## PtCoGeSi (space group P4mm)
MACE-MPA-0 (machine-learned potential) results
volume: 13.8 Å³ per atom

## LaGaN2 (space group P3121)
MACE-MPA-0 (machine-learned potential) results
volume: 15.5 Å³ per atom

## Nb7Mo (space group P4/mmm), -1.5% biaxial strain in the (110) plane
DFT-PBEsol results
volume: 17.0 Å³ per atom

## C6H6N2OS2 (space group P2_1), at p = 1 GPa
SevenNet-0+D3(BJ) (machine-learned potential) results
remark: doubtful: it relaxed to a cell whose proportions differ from the given one's by over 8%
volume: 9.8 Å³ per atom
measured: C6H6N2OS2 (P21) at ambient pressure: volume 11.79 Å³/atom (203 K, diffraction)

## Ru9Ni (space group P-6m2)
GFN1-xTB (tight binding) results
volume: 14.0 Å³ per atom

## Ta2Ni5Pd5 (space group Pmmm), -3% [010] uniaxial strain
BEEF-vdW results
volume: 13.9 Å³ per atom

## InNiSb (space group F-43m)
OFR2 results
volume: 19.8 Å³ per atom

## tetragonal InTe (space group I4/mcm), -1.6% biaxial strain in the (100) plane
PET-OMat-S (machine-learned potential) results
volume: 33.2 Å³ per atom
measured: unstrained InTe (Fm-3m): volume 29.22 Å³/atom (diffraction)

## AgIn2BiSe2 (space group I-4m2)
DFT (r2SCAN) results
volume: 31.4 Å³ per atom

## ordered Cs2Mg0.5Cd0.5Ge (space group C2/m)
PET-MAD-S 1.6+D3(BJ) (machine-learned potential) results
volume: 41.0 Å³ per atom

## MgCa (space group Pm-3m)
BLYP results
volume: 31.6 Å³ per atom

## C4H3ClN2 (space group P2_1/c)
PET-MAD-S 1.6+D3(BJ) (machine-learned potential) results
volume: 11.5 Å³ per atom

## V9Se8 (space group P1)
DFT-PBEsol results
volume: 16.2 Å³ per atom

## ScCrC2 (space group P4/nmm)
DFT-PBEsol results
volume: 10.2 Å³ per atom

## KHg4Bi3 (space group P4/mmm), (001)-plane biaxial strain: -4.5%
PET-OMat-S (machine-learned potential) results
volume: 33.7 Å³ per atom

## Sr2Cu3O5 (space group Cmmm), (010)-plane biaxial strain: +2%
DFT-PBEsol results
volume: 13.3 Å³ per atom

## Ca2IrAlO6 (space group C2/m)
MACE-MPA-0 (machine-learned potential) results
volume: 11.2 Å³ per atom

## ordered Mo0.125W0.875 (space group P4/mmm)
PET-OMat-S (machine-learned potential) results
volume: 16.1 Å³ per atom

## BaRh2P2 (space group I4/mmm)
PET-MAD-S 1.6 (machine-learned potential) results
volume: 20.0 Å³ per atom

## YCr2AlO6 (space group R3), R3 configuration, 62% heteroatomic pairs
DFT (r2SCAN) results
remark: not the ground state
volume: 10.3 Å³ per atom

## TlVBr6 (space group F-43m)
LDA+U results
volume: 28.9 Å³ per atom

## CsCdCl2Br (space group P4/mmm)
PET-OMAD-S+D3(BJ) (machine-learned potential) results
volume: 28.7 Å³ per atom

## IrPb2 (space group Fm-3m)
MACE-MPA-0 (machine-learned potential) results
volume: 25.1 Å³ per atom

## CsRbBi3 (space group Fmmm)
DFT-PBEsol results
volume: 43.3 Å³ per atom